Simulation summary

* Y₃Ga (P4/mmm, no. 123): DFT-HSE06 theoretical bandgap energy 0.00 eV
* ordered In₀.₈Al₀.₂As₀.₆Sb₀.₄ (R3m, no. 160), (0001)-plane biaxial strain: -1.5%: DFT-HSE06 theoretical bandgap energy 0.00 eV
* ZnGa₂STe₃ (P1, no. 1): DFT-HSE06 theoretical bandgap energy 1.90 eV
* SrPbCdO₂ICl (Cm, no. 8): DFT-r2SCAN theoretical bandgap energy 3.19 eV
* SrAu₄P₂ (R3̄m, no. 166): HISS theoretical bandgap energy 0.00 eV
* Ti₂TaAl₃ (P3̄m1, no. 164): DFT-PBEsol theoretical bandgap energy 0.00 eV
* MgRh₂PtB (P4/mmm, no. 123): AM05 theoretical bandgap energy 0.00 eV
* Rb5HBr3F (Cm), on the lattice of Cs5HBr3F: DFT-HSE06 theoretical bandgap energy 3.72 eV
* TlGaO₂Cl₂ (C2/c, no. 15): DD-RSH-CAM+SOC theoretical bandgap energy 4.14 eV
* ordered Cd₀.₈Zn₀.₂Te (R3m, no. 160): r2SCANh+SOC theoretical bandgap energy 1.39 eV [expt.: Cd0.8Zn0.2Te (alloy, F-43m): band gap = 1.57 eV (300 K, optical transmission cut-on)]
* Pb₃Ge₃Si₂ (Pmm2, no. 25): WC theoretical bandgap energy 0.00 eV
* Sc₂InN₃ (I4/mmm, no. 139), (001)-plane biaxial strain: +2.25%: DFT (LDA) theoretical bandgap energy 0.44 eV
* strontium hafnate (Cmcm, no. 63), at the lattice parameters of SrPtO₃: DFT (LDA) theoretical bandgap energy 2.74 eV [expt.: unstrained SrHfO3 (cubic perovskite, Pm-3m): band gap = 6.1 eV]
* Ca₃SnPb₂Te₆ (C2/m, no. 12): DFT-HSE06 theoretical bandgap energy 1.03 eV
* RbCsPtC₂ (P3m1, no. 156): evGW0@r2SCAN theoretical bandgap energy 1.88 eV
* ordered Mg₀.₅Cd₀.₅Se (P1, no. 1): rev-vdW-DF2 theoretical bandgap energy 1.22 eV
* AlP (P42/mnm), +3% uniaxial strain along [001], other dimensions held: GW (G0W0@r2SCAN) theoretical bandgap energy 2.52 eV [expt.: unstrained AlP (F-43m): band gap = 2.45 eV (300 K, indirect absorption edge)]
* Hg2SnSiAs4 (I-4), +2% biaxial strain in the (001) plane: SG4 theoretical bandgap energy 0.00 eV
* CdSn₃Se₄ (P4/mmm, no. 123): HSE03 theoretical bandgap energy 0.00 eV
* SrCa₂F₆ (P3̄1m, no. 162), under biaxial strain of +1.6% in the (0001) plane, other dimensions fixed: HISS theoretical bandgap energy 9.77 eV
* ordered Cd₀.₆Hg₀.₄S₀.₂Se₀.₈ (R3m, no. 160): DFT (LDA) theoretical bandgap energy 0.00 eV
* HfSn₂Te₆ (P3̄m1, no. 164): DFT (LDA) theoretical bandgap energy 0.00 eV
* Zn₃In (P6₃/mmc, no. 194): DFT-PBEsol theoretical bandgap energy 0.00 eV
* Zn₃STe₂ (Cc, no. 9): GW (G0W0@r2SCAN) theoretical bandgap energy 2.48 eV
* hexagonal yttrium oxide (P3̄m1, no. 164), (0001)-plane biaxial strain: +0.8%: DFT-HSE06 theoretical bandgap energy 5.69 eV [expt.: unstrained Y2O3 (bixbyite, Ia-3): band gap = 5.5 eV]
* CaSn₂O₅ (C2/c, no. 15): AM05 theoretical bandgap energy 1.74 eV
* MgZrIrGa (F4̄3m, no. 216): DFT-HSE06 theoretical bandgap energy 1.43 eV
* In₃SbP₂As₂ (Amm2, no. 38): DFT (LDA) theoretical bandgap energy 0.00 eV
* V₇Cr (I4/mmm, no. 139), (001)-plane biaxial strain: -1.5%: DFT-HSE06 theoretical bandgap energy 0.00 eV
* Mn₂F₃I (Cm, no. 8): HSE06+D3 (remark: not the ground state) theoretical bandgap energy 4.11 eV
* YBO2Se (Cmc21): DSH theoretical bandgap energy 4.30 eV [expt.: band gap = 3.45 eV (optical)]
* magnesium gallium selenide (I4̄, no. 82): DD-r2SCANH theoretical bandgap energy 3.41 eV [expt.: band gap = 2.96 eV (defect chalcopyrite-like, tetragonal, powder, 300 K, UV-Vis-NIR diffuse reflectance)]